{"compound": "InGaP2", "space_group": "P3m1", "method": "DD-r2SCANH", "calculated smallest direct gap [eV]": 1.482, "measured": "InGaP2 (alloy, F-43m): band gap 1.9 eV (295 K)"}